Calculated properties

ordered GaSe0.5S0.5 [P-3m1] / revPBE+D3(BJ) / volume 22.9 Å³ per atom
LuFe9Ge2 [I41/amd] / PBE / volume 13.2 Å³ per atom
BaNi2P2O8 [R-3], +0.5% biaxial strain in the (10-10) plane / SevenNet-0 (machine-learned potential) / volume 12.6 Å³ per atom; vs experiment: unstrained BaNi2P2O8 (R-3): volume 11.98 Å³/atom (173 K, diffraction)
Hf5CuSn3 [P6_3/mcm], -1% biaxial strain in the (0001) plane / SevenNet-0 (machine-learned potential) / volume 20.4 Å³ per atom
K10N3I [P-6m2] / PBEsol / volume 36.3 Å³ per atom
Ba2ZrTiO6 [P4/mmm], +0.5% uniaxial strain along [001] / rigid-ion Morse (force field) / volume 13.9 Å³ per atom
HfRuSi [F-43m] / r²SCAN / volume 18.0 Å³ per atom
Y2Sc3Al2N7 [R3m], +0.5% biaxial strain in the (0001) plane / PET-MAD-S 1.6+D3(BJ) (machine-learned potential) / volume 11.3 Å³ per atom
RbZn2AsSe [I-4m2] / PBE / volume 29.6 Å³ per atom
Y3Ti3Al2C2 [P4mm], +3% biaxial strain in the (100) plane / PBE / volume 19.6 Å³ per atom
zinc-blende CdO, -1% biaxial strain in the (110) plane / PBEsol / volume 16.2 Å³ per atom; vs experiment: unstrained CdO (Fm-3m): volume 12.94 Å³/atom (diffraction)
NiCu4Zn5 [P4/mmm], +1.6% biaxial strain in the (001) plane / PET-OMat-S (machine-learned potential) / volume 12.8 Å³ per atom
HfNb3O8 [Immm], at 6 GPa / SevenNet-l3i5 (machine-learned potential) / volume 12.1 Å³ per atom
SrTiO2Se [Pmm2] / SevenNet-0 (machine-learned potential) (remark: doubtful: it relaxed to a cell whose proportions differ from the given one's by over 8%) / volume 18.2 Å³ per atom
LiRh [P-6m2], -3% biaxial strain in the (0001) plane / SevenNet-l3i5 (machine-learned potential) / volume 12.9 Å³ per atom
beta-Ti, at 2 GPa / optB88-vdW / volume 16.6 Å³ per atom; vs experiment: Ti (Im-3m) at ambient pressure: volume 17.68 Å³/atom (298 K, diffraction)
Rb4Pd3Ni3S8 [C2], -1% biaxial strain in the (001) plane / r²SCAN / volume 23.4 Å³ per atom
ordered LiNb0.5Ta0.5O3 [R3] / MACE-MPA-0 (machine-learned potential) / volume 11.7 Å³ per atom
ZrGeSi [C2/c], -2.4% uniaxial strain along [001] / PET-OMat-S (machine-learned potential) / volume 17.4 Å³ per atom
ordered CdS0.125Se0.125Te0.75 [Pmm2], +0.5% biaxial strain in the (100) plane / Stillinger-Weber (force field) / volume 32.1 Å³ per atom
infinite-layer CaCoO2 [P4/mmm] / PW91+U (remark: doubtful) / volume 12.1 Å³ per atom
Ti3CN2 [Immm], -0.8% biaxial strain in the (001) plane / PBE / volume 9.7 Å³ per atom
L12 Fe3Ni / PBEsol / volume 10.5 Å³ per atom
SnGe2N4 [R3m] / PBE / volume 11.4 Å³ per atom